* Cs₂SrI₃Cl (space group Immm, No. 71): r2SCAN average high-frequency dielectric constant 2.735, n_avg (long-wavelength limit, mean over directions) 1.654
* Sr2Y (space group I4/mmm): PBEsol average vF 1.616 10⁵ m/s, direction-averaged ρλ 18.01 10⁻¹⁶ Ω m², ρ0λ within the basal plane 14.72 10⁻¹⁶ Ω m², ρλ along the c-axis 32.54 10⁻¹⁶ Ω m²
* ordered In₀.₅Al₁.₅NAs (space group P3m1, No. 156), at 20 GPa: PBEsol (remark: without LO-TO splitting) highest phonon wavenumber at q = 0 (without LO–TO splitting) 779 cm^-1
* BeZnSi₂P₄ (space group I4̄, No. 82): BLYP formation energy per atom -0.4 eV/atom
* ZnNbF₆ (space group P312, No. 149), +1.6% (0001) biaxial strain: PBEsol mean atomic volume 13 A^3/atom
* CaRhNiSi₂ (space group I4̄m2, No. 119): PBEsol N(E) within ~0.2 eV of EF 0.560 states/eV per atom, VRH shear modulus G 62.62 GPa, Hill Young's modulus EH 160.8 GPa, C11 190.7 GPa, C12 72.17 GPa, C13 99.73 GPa
* ZrTi2Se6 (space group P-3m1): r²SCAN+D3(BJ) crystallographic density Dx 5.294 g/cm3, average nearest-neighbor distance ⟨dNN⟩ 2.597 angstrom, a-axis length 3.629 angstrom, unit cell dimension c 18.17 angstrom, average distance from the Ti site to its 6 nearest neighbors 2.567 angstrom
* 2H-ScCuO₂ (space group P6₃/mmc, No. 194), at 2.5 GPa: r2SCAN (remark: without LO-TO splitting) highest phonon wavenumber at q = 0 (without LO–TO splitting) 764 cm^-1
* FrCdCl3 (space group Pm-3m): PET-MAD-S 1.6+D3(BJ) (machine-learned potential) bulk modulus K 40 GPa
* BaCaSbH (space group P6̄m2, No. 187): AM05 mean atomic volume 28 A^3/atom
* Ba₂CaF₆ (space group Immm, No. 71): SevenNet-0 (machine-learned potential) bulk modulus K 55 GPa
* ordered Zn₀.₅Cd₀.₅Ga₂O₄ (space group F4̄3m, No. 216): PBEsol isotropic aggregate VS 3.195 km/s, elastic-constant Debye temperature TD 480.4 K
* HgPbSe₂ (space group Pmc2₁, No. 26): AM05 directionally averaged hole effective mass (harmonic mean) 0.544 m_e
* WRh₂Al (space group I4/mmm, No. 139): PBEsol (remark: doubtful) bulk resistivity at room temperature 68 micro-ohm cm
* ordered In₀.₂Ga₀.₈As₀.₄Sb₀.₆ (space group Imm2, No. 44): r2SCAN maximum distance from As to its first-shell neighbors 2.656 angstrom
* Ru₂PtAl₃ (space group Cmmm, No. 65): r2SCAN maximum distance from Al to its first-shell neighbors 3.064 angstrom
* Sr2MnO2Cl2 (space group I4/mmm): PBEsol N(E) within ~0.2 eV of EF 0.323 states/eV per atom, DOS spin polarization near EF -71.73 %, highest spin magnetic moment among all atomic sites 3.481 Bohr magnetons
* ordered Sc₀.₅In₀.₂₅Ga₀.₂₅N (space group P2/m, No. 10), +0.8% (001) biaxial strain: PBEsol on HSE06 bands + spin-orbit coupling one-third of the trace of the electron mobility tensor at room temperature 132.6 cm²/(V s), average electron mobility μe parallel to the strain plane at room temperature 148.5 cm²/(V s), 300 K electron mobility, perpendicular to the plane of strain 100.7 cm²/(V s), isotropically averaged hole mobility (T = 300 K) 90.08 cm²/(V s), in-plane averaged hole mobility μh (strained plane, T = 300 K) 72.92 cm²/(V s), μp normal to the strained plane at room temperature 124.4 cm²/(V s)
* ScGaAl2N4 (space group P3m1): LDA mean atomic volume 11 A^3/atom
* ordered Cd₀.₂₅Zn₀.₇₅Se₀.₇₅Te₀.₂₅ (space group Cm, No. 8): r²SCAN+SOC electron band mass 0.11 m_e
* LiIO3 (space group P63), +0.8% biaxial strain in the (0001) plane: PBEsol mean atomic volume 13 A^3/atom [measured: unstrained LiIO3 (P63): volume 13.44 Å³/atom (diffraction)]
* ordered Nb₀.₅Ta₁.₅Si (space group Fmm2, No. 42), lattice parameters set to HfTa₃Si₂ values: HSE06 calculated band gap 0.0 eV
* GaAl₂P₃ (space group P3m1, No. 156): LDA mean atomic volume 20 A^3/atom
* LiLa₂TaS₄O₂ (space group P1, No. 1): PBEsol lowest optical phonon frequency at Γ (imaginary shown as negative) 84.92 cm^-1, average high-frequency dielectric constant 7.097, n_avg (long-wavelength limit, mean over directions) 2.664